## monoclinic La2ZnNiO6 (P21/c)
DFT-HSE06 results
average volume per atom: 12 Å³/atom

## chalcopyrite zinc silicon phosphide (I-42d)
r2SCAN+rVV10 results
average volume per atom: 19 Å³/atom

## monoclinic Zr2V2C3 (Pm)
DFT-r2SCAN results
average volume per atom: 12 Å³/atom

## monoclinic Mg2CdSe3 (Cc)
r2SCAN+rVV10 results
average volume per atom: 27 Å³/atom

## perfluoropentacene (C22F14) (P21/c)
r2SCAN+rVV10 results
average volume per atom: 10 Å³/atom
expt.: volume = 11.07 Å³/atom (173 K, diffraction)

## tetragonal Dy2RhAl4Si2 (I4/mmm)
DFT-r2SCAN results
average volume per atom: 19 Å³/atom

## hexagonal HfTiAl (P63/mmc)
DFT-PBEsol results
average volume per atom: 18 Å³/atom

## rhombohedral InZr4Te8 (R-3m)
DFT-r2SCAN results
average volume per atom: 34 Å³/atom